Computed values

We ran PBE0@PBE on the (010) surface of GeSiO4 (space group Cmmm) (9.2 Å film) and found that its calculated smallest direct gap is 4.704 eV.
When a (101) slab of tetragonal Fe₂KAs₂ (space group I4/mmm) (7.2 Å film) is calculated with r2SCAN, the density of states within about 0.2 eV of the Fermi level is 0.647 states/eV per atom, the spin polarisation near the Fermi level is 13.27 % and the largest spin moment on one atom is 2.590 μB.
We ran r2SCAN on a Zr dopant on a Sc site in MgZn2-type Os₂Sc (25% Zr) and found that its density of states within about 0.4 eV of the Fermi level is 0.861 states/eV per atom.
We ran r2SCAN on a (110) film of FeCo (about 10 Å thick, with Mo for the outermost Fe) and found that its work function is 4.77 eV.
When triclinic MoTe₄Br (space group P1̄) is calculated with HSE06@PBE, the calculated band gap is 1.21 eV.
When K4SeS (space group P4/mmm) is calculated with r2SCAN, the shear modulus (Hill average) is 9.17 GPa, the Young's modulus (Hill average) is 23.69 GPa, the energy of mixing from K2Se and K2S in the Fm-3m structure is 3.046 meV/atom, the Poisson's ratio (Hill average) is 0.292, the longitudinal speed of sound in a polycrystal is 3.884 km/s and the transverse speed of sound in a polycrystal is 2.106 km/s.
We ran MS2 on a (010) slab of monoclinic ordered GaP₀.₂₅As₀.₇₅ (space group Cm) (6.0 Å film) and found that its calculated smallest direct gap is 0.768 eV. In experiments on GaP0.25As0.75 (alloy, F-43m), the band gap is 1.72 eV (film, photoluminescence).
When a (001) slab of tetragonal Al₂Ti (space group I4₁/amd) (18.1 Å film) is calculated with PBE, the density of states at the Fermi level is 0.386 states/eV per atom.
When a neutral Ga-on-B antisite (site 2 of 2) in trigonal GaAlB₂P₄ (space group P3m1) (32-atom cell) is calculated with PBEsol, the mean outward shift of the defect site's first shell of neighbours is 0.221 Å and the largest shift of a host atom is 0.367 Å.
When the (100) surface of InGaPAs (space group Pmn21) (8.3 Å film) is calculated with LDA (remark: doubtful: it includes the strain energy of another functional's geometry), the surface energy is 0.75 J/m².
We ran PBEsol on a (010) slab of orthorhombic Pb₃SSe₂ (space group Immm) (9.1 Å film) and found that its calculated band gap is 0.72 eV.
When a neutral S vacancy defect (site 2 of 3) in trigonal ordered ZnS₀.₇₅Se₀.₂₅ (space group P3m1) (32-atom cell) is calculated with r2SCAN, the mean outward shift of the defect site's first shell of neighbours is -0.195 Å and the largest shift of a host atom is 0.597 Å.
When a (112̄0) slab of NiAs-type CrSb (8.0 Å film) is calculated with PBE, the mean distance to the nearest neighbour is 2.698 Å, the distance between the film's outermost nuclei is 6.291 Å and the shortest distance between two atoms is 2.680 Å.
We ran PBE on the (10-10) surface of ZrTi2N3 (space group P-3m1) (8.0 Å film) (remark: doubtful: it includes the strain energy of another functional's geometry) and found that its surface energy is 2.61 J/m².
When the (100) surface of WMoN2 (space group Imm2) (5.7 Å film) is calculated with PET-MAD-S 1.6 (machine-learned potential), the surface energy is 2.03 J/m².
We ran PBEsol on the (001) surface of FeB-type TiSi (space group Pnma) (7.4 Å film) and found that its work function is 4.12 eV.